DFT results

Task: estimate the DFT (LDA) result for α-iron.
Answer: net magnetization 2.1 μB/atom
In the lab, it shows a saturation moment per atom of 2.2 μB (bcc).

Q: What does rSCAN give for Fe4AlGaO8 (F-43m)?
A: The DOS near EF (about ±0.4 eV) is 0.349 states/eV per atom, the spin polarisation near the Fermi level is -100 % and the largest local magnetic moment (spin contribution) is 3.918 Bohr magnetons.

Q: What does PET-MAD-S 1.6 (machine-learned potential) give for InGa2Sb3 (I-4m2) (remark: without LO-TO splitting)?
A: The highest Γ-point phonon frequency is 212 cm^-1.

Q: What does SCAN give for a slab cut parallel to the (100) plane of Ag3Sn (thickness ≈ 7 Å, Au substituted for the outermost Ag) (remark: doubtful)?
A: The DOS near EF (about ±0.2 eV) is 0.334 states/eV per atom.

Task: estimate the DFT-PBEsol result for a neutral vanadium-on-zinc antisite defect in zinc metavanadate (C2) (supercell size: 36 atoms, reference: pure elements).
Answer: formation energy E_f -1.9 eV

Q: What does MACE-MPA-0 (machine-learned potential) give for CoPdGeSi (P4mm)?
A: The heat of formation is -0.3 eV/atom.

Task: estimate the PBE+D3(BJ) result for Cs2Pb2I5Br (I4/mmm).
Answer: hole eff. mass (directional harmonic avg.) 0.145 m_0

Q: What does PBE+D4 give for a (10-10) slab of wurtzite gallium nitride (P63mc) (d_slab = 11.2 Å)?
A: The ionisation energy is 5.6 eV.
In experiments on GaN (P63mc), the ionisation energy is 7.5 eV (p-type; sum of electron affinity and band gap).

Task: estimate the DFT-PBEsol result for Zr2AlC MAX phase (P63/mmc) (remark: doubtful: it includes the strain energy of another functional's geometry).
Answer: heat of formation -0.7 eV/atom

Q: What does rev-vdW-DF2 give for a substitutional bromine impurity at the sulfur site (site 3 of 3) in Hf2ZrS3Se3 (P3m1) (1/12 substitution)?
A: The substitution energy E_sub is 0.3 eV.

Q: What does DFT-PBE give for a substitutional bismuth impurity at the tin site in PbSnSeTe (R3m) (1/7 substitution) (remark: doubtful: the cells may differ in a second way, such as a distortion that only some of them made, so their differences needn't come from the stated change)?
A: The relative variation of the volume per atom is -0.784 %.

Task: estimate the PET-OMat-S (machine-learned potential) result for a (001) slab of SrNiO2 (Cmcm) (d_slab = 3.7 Å).
Answer: surface energy 0.8 J m-2